First-principles data

crystal  space group  system  expt.  functional  result
InAlN2  #160  under biaxial strain of +1.6% in the (10-10) plane  -  PET-OMat-S (machine-learned potential)  average κ_L at 300 K 62.70 W/(m·K); phonon thermal conductivity κ_ph in the plane normal to c at 300 K 68.40 W/(m·K); c-axis component of the lattice thermal conductivity tensor at 300 K 51.29 W/(m·K); orientation-averaged phonon thermal conductivity at 300 K for isotopically pure material 63.27 W/(m·K)
In2GaP3  #156  under biaxial strain of -0.75% in the (0001) plane  -  PET-OMat-S (machine-learned potential)  average κ_L at 300 K 34.22 W/(m·K); phonon thermal conductivity κ_ph in the plane normal to c at 300 K 34.80 W/(m·K); c-axis component of the lattice thermal conductivity tensor at 300 K 33.05 W/(m·K); orientation-averaged phonon thermal conductivity at 300 K for isotopically pure material 34.74 W/(m·K)
CsLiCdS2  #156  -  -  DFT-r2SCAN  average κ_L at 300 K 2.333 W/(m·K); phonon thermal conductivity κ_ph in the plane normal to c at 300 K 2.365 W/(m·K); c-axis component of the lattice thermal conductivity tensor at 300 K 2.268 W/(m·K); orientation-averaged phonon thermal conductivity at 300 K for isotopically pure material 2.345 W/(m·K)
ZrCoBi  #216  -  thermal conductivity 9 W/(m K) (polycrystal, 295 K, less the electrons' part)  DFT-r2SCAN  average κ_L at 300 K 17.55 W/(m·K); orientation-averaged phonon thermal conductivity at 300 K for isotopically pure material 17.94 W/(m·K)
InGa2P3  Cmc21  -  -  PET-MAD-S 1.6 (machine-learned potential)  average κ_L at 300 K 45.96 W/(m·K); orientation-averaged phonon thermal conductivity at 300 K for isotopically pure material 47.28 W/(m·K)
BeTe  R-3m  -  -  PET-MAD-S 1.6+D3(BJ) (machine-learned potential)  average κ_L at 300 K 18.44 W/(m·K); phonon thermal conductivity κ_ph in the plane normal to c at 300 K 26.19 W/(m·K); c-axis component of the lattice thermal conductivity tensor at 300 K 2.942 W/(m·K); orientation-averaged phonon thermal conductivity at 300 K for isotopically pure material 20.14 W/(m·K)
half-Heusler ZrCoSb  -  -  thermal conductivity 19 W/(m K) (polycrystal, 295 K)  DFT-PBEsol  average κ_L at 300 K 24.10 W/(m·K); orientation-averaged phonon thermal conductivity at 300 K for isotopically pure material 25.42 W/(m·K)
B2PSb  #160  at 12 gigapascals  -  PET-OMAD-S (machine-learned potential)  average κ_L at 300 K 152.5 W/(m·K); phonon thermal conductivity κ_ph in the plane normal to c at 300 K 170.1 W/(m·K); c-axis component of the lattice thermal conductivity tensor at 300 K 117.2 W/(m·K); orientation-averaged phonon thermal conductivity at 300 K for isotopically pure material 175.8 W/(m·K)